Computed values

Calculations on the (1 1 0) zinc-blende SiGe surface (slab thickness 9.9 Å, H-passivated) with HSE06@PBE yield a theoretical smallest direct gap of 1.698 eV.
Calculations on Co2AlPb2 (P-3m1) with LDA yield an average DOS within approximately ±0.2 eV of the Fermi level of 0.838 states/eV per atom.
With GGA-PBE, we obtain for GaSb (remark: doubtful) a polycrystalline P-wave velocity of 3.458 km s⁻¹, a shear sound speed (polycrystalline) of 1.623 km s⁻¹ and a Debye temperature derived from elastic moduli of 174.2 K. In experiments on GaSb (F-43m), the longitudinal speed of sound is 4.3 km/s, the transverse speed of sound is 2.52 km/s and the Debye temperature is 265 K.
With HSE06, we obtain for a free-standing 2D crystal of BiSbSeTe₂ (No. 160) (2L) a theoretical bandgap energy of 0.67 eV.
With GGA-PBE, we obtain for the (1 0 0) Mo₂W surface (No. 69) (7.8 Å thick film) an average DOS within approximately ±0.2 eV of the Fermi level of 1.071 states/eV per atom.
Calculations on the (11-20) surface of Pb2SSe (P3m1) (8.4 Å film) with HSE06 yield a theoretical smallest direct gap of 1.562 eV. Measurements on bulk PbS0.5Se0.5 (alloy, Fm-3m) find a band gap of 0.33 eV (300 K).
Calculations on the (1 0 0) TiHfSi₂ surface (No. 31) (7.4 Å thick film) with r²SCAN yield an average DOS within approximately ±0.2 eV of the Fermi level of 0.524 states/eV per atom.
With GGA-PBE, we obtain for a Pb dopant on a Li site in LiPd₃ (No. 221) (substitution level 1/8) a lattice parameter along the a axis of 3.920 Å, an average distance from the dopant site to its 12 nearest neighbors of 2.838 Å and a change in average atomic volume of 2.662 %.
With GGA-PBE, we obtain for a free-standing 2D crystal of β-GaS (No. 194) (3L) a theoretical smallest direct gap of 2.029 eV. Measurements on bulk GaS (P63/mmc) find a smallest direct gap of 2.79 eV (powder, diffuse reflectance).
Calculations on the (0 0 1) TaCuS₃ surface (No. 62) (11.7 Å thick film) with HSE06 yield a theoretical smallest direct gap of 1.207 eV. In the lab, bulk TaCuS3 (Pnma) shows a band gap of 1.24 eV (photoluminescence).
With PET-MAD-S 1.6 (machine-learned potential), we obtain for Na4SbVAs4 (I222) a lowest Γ-point phonon frequency excluding acoustic modes (imaginary reported as negative) of -38.45 cm^-1.
Calculations on the (0 0 1) LiRbF₂ surface (No. 15) (7.7 Å thick film) with HSE06@PBE yield a theoretical bandgap energy of 7.06 eV.
With SevenNet-l3i5 (machine-learned potential), we obtain for Ti₂ZrHfPb₄O₁₂ (No. 107) a bulk modulus K of 90 GPa.
Calculations on O substituting for N (site 1 of 3) in GaSc3N4 (Pmmm) (12.5% O) with GGA-PBEsol yield a theoretical largest energy gap near the Fermi level of 0.762 eV and a theoretical HOMO-LUMO gap of 0.000 eV.
With GGA-PBE, we obtain for the (110) surface of CoRhAl2 (P4/mmm) (4.2 Å film) an average nearest-neighbor distance ⟨d_NN⟩ of 2.473 Å, a separation of the film's two opposite outermost atomic planes of 2.270 Å and a shortest nearest-neighbor distance of 2.450 Å.
With rev-vdW-DF2, we obtain for a free-standing 2D crystal of Ag₂ReCl₆ (No. 148) (1 ML) an average nearest-neighbor distance ⟨d_NN⟩ of 2.441 Å, a thickness excluding van der Waals radii of 2.768 Å and a lattice parameter along the a axis of 6.624 Å.